monoclinic ordered Ge₂.₅Si₀.₅N₄ (Pm, No. 6), under 5 GPa pressure; HSE06@PBE; calculated band gap: 3.87 eV
rhombohedral BiNaO₆Zr₂ (R3, No. 146); HSE06@PBE; calculated band gap: 4.51 eV
tetragonal Br₃Cl₃Cs₂Pb₂ (P4̄m2, No. 115); HSE06; calculated band gap: 2.37 eV; vs observed: CsPbBr1.5Cl1.5 (alloy, Pnma): band gap 2.72 eV
trigonal ordered ZnS₀.₅Se₀.₅ (P3m1, No. 156), P3m1 chemical order, 38% hetero-pairs; PBE0@PBE; calculated band gap: 3.08 eV
BaSrBi (Imm2); r2SCAN; calculated band gap: 0.00 eV
trigonal MoNb₃S₇Se (P3m1, No. 156), biaxial ε∥ = +0.5%, (0001) plane; PBE+D3(BJ); calculated band gap: 0.00 eV
trigonal Cd₃Se₃TeZn (P3m1, No. 156); HSE06; calculated band gap: 1.52 eV
cubic GeHf (F4̄3m, No. 216), fixed PbGe cell; HSE06; calculated band gap: 0.99 eV; vs observed: unstrained GeHf (Pnma): band gap 0 eV (metallic, no gap)
monoclinic AlB₃N₄ (Pm, No. 6); GLLB-SC; calculated band gap: 5.14 eV
rhombohedral InLiTe₂ (R3m, No. 160), biaxial ε∥ = +1%, (0001) plane; PBEsol; calculated band gap: 0.00 eV; vs observed: unstrained InLiTe2 (tetragonal, I-42d): band gap 1.5 eV (direct)
hexagonal BN (P6̄m2, No. 187); GW (G0W0 from PBE); calculated band gap: 5.95 eV; vs observed: optical gap 6.04 eV (deep-UV cryogenic micro-photoluminescence of the exciton)
In4PAsSb2 (R3m), -1.5% biaxial strain in the (0001) plane; r2SCAN; calculated band gap: 0.00 eV
cubic O₃SrTi, -4.5% biaxial (111) strain at constant perpendicular cell length; RPBE; calculated band gap: 2.00 eV; vs observed: unstrained O3SrTi (Pm-3m): band gap 3.2 eV (298 K)
cubic AgAl₅S₈ (F4̄3m, No. 216), under 9 GPa pressure; HSE06; calculated band gap: 2.50 eV
tetragonal ordered Mg₀.₅Zn₀.₅Te (P4̄m2, No. 115); mBJ; calculated band gap: 2.69 eV
cubic SSnTe (F4̄3m, No. 216); HSE06; calculated band gap: 0.00 eV